First-principles data

We ran HSE06 on Cd2Al2O5 (space group #46) and found that its calculated direct gap Eg,dir is 2.530 eV and its reciprocal of the direction-averaged inverse hole effective mass is 1.970 m_0.
We ran vdW-DF3-opt1 on Cs2AuAs (space group Cmcm) (-0.75% biaxial strain in the (001) plane) and found that its calculated direct gap Eg,dir is 0.951 eV.
We ran rMGGAC on SrCaMgPSb (space group Cmc21) and found that its calculated direct gap Eg,dir is 1.699 eV.
When RbYRuH6 (space group F-43m) (on the lattice of KYRuH6) is calculated with PBE0, the calculated direct gap Eg,dir is 4.431 eV.
We ran HISS on InGaAsP (space group #115) (uniaxial [001] strain of -1.5%) and found that its calculated direct gap Eg,dir is 1.722 eV, its strain energy per atom is 1.401 meV/atom and its longitudinal stress in uniaxial tension (+) or compression (−) is -1.242 GPa.
When Cs2AgBiBr6 (space group #225) (at 4 gigapascals) is calculated with HSE06, the calculated direct gap Eg,dir is 3.247 eV. In the lab, Cs2AgBiBr6 (Fm-3m) shows a smallest direct gap of 2.5 eV (film, optical absorption).
We ran r2SCAN+D3(BJ) on Te2Se (space group #160) (at 0.5 gigapascals) and found that its calculated direct gap Eg,dir is 0.786 eV.
We ran HSE06 on LiZrPtIn (space group F-43m) (+1% biaxial strain in the (001) plane) and found that its calculated direct gap Eg,dir is 2.037 eV.
When Bi2S2Se (space group Immm) is calculated with HSE06, the calculated direct gap Eg,dir is 1.458 eV.
We ran HISS on Sc2ZnGeN4 (space group #82) (+2.4% (110) biaxial strain, out-of-plane dimension fixed) and found that its calculated direct gap Eg,dir is 4.600 eV.
When BNbO4 (space group #82) is calculated with r2SCAN, the calculated direct gap Eg,dir is 5.184 eV.
When Sr3S2Te (space group #164) (fixed Ba3S2Te cell) is calculated with SOGGA11-X, the calculated direct gap Eg,dir is 4.249 eV.
We ran HSE06 on C (space group Fd-3m) (+2.4% uniaxial strain along [111], other dimensions held) and found that its calculated direct gap Eg,dir is 6.387 eV. In experiments on unstrained C (diamond, Fd-3m), the smallest direct gap is 7.3 eV (298 K).
When Mg2ZnAs2 (space group #156) (biaxially strained by -0.75% in the (0001) plane) is calculated with HSE12s, the calculated direct gap Eg,dir is 1.671 eV.
When NaCl-type SrO (biaxially strained by +1.2% in the (110) plane) is calculated with HSE12s, the calculated direct gap Eg,dir is 5.103 eV. Measurements on SrO (Fm-3m) find a smallest direct gap of 5.79 eV (at X, at an unstated temperature, by optical measurements, on a single crystal).
We ran HSEsol on SiC (space group P3m1) (-1.5% biaxial strain in the (11-20) plane) and found that its calculated direct gap Eg,dir is 3.765 eV, its strain energy per atom is 8.690 meV/atom and its average in-plane stress (tensile positive) is -9.288 GPa. In the lab, unstrained SiC (cubic, F-43m) shows a smallest direct gap of 6.0 eV (300 K).
We ran rVV10 on Sc2S2Te (space group R3m) (remark: doubtful: the gap is so narrow that the bands may be crossed or inverted) and found that its calculated direct gap Eg,dir is 0.719 eV.
We ran HSE06 on Rb2GeF4Br2 (space group #139) (biaxially strained by +1.5% in the (100) plane) and found that its calculated direct gap Eg,dir is 5.429 eV.
When GaAl2P3 (space group #156) (at 0.5 gigapascals) is calculated with EV93, the calculated direct gap Eg,dir is 2.584 eV.
When Cs5H3F2 (space group #12) (+2.4% (001) biaxial strain, out-of-plane dimension fixed) is calculated with OFR2, the calculated direct gap Eg,dir is 2.988 eV.
We ran HSE06 on InGa2P3 (space group I-4m2) (-2.4% biaxial strain in the (001) plane) and found that its calculated direct gap Eg,dir is 2.166 eV, its strain energy per atom is 10.90 meV/atom and its average in-plane stress (tensile positive) is -3.346 GPa.
When BaCaBeSb2 (space group #36) (at 0.5 gigapascals) is calculated with r2SCANh+SOC, the calculated direct gap Eg,dir is 0.909 eV.
When delafossite AgAlO2 (space group #166) is calculated with HSE06, the calculated direct gap Eg,dir is 4.191 eV.
When Ca2GeSe4 (space group #40) is calculated with DSH, the calculated direct gap Eg,dir is 3.087 eV.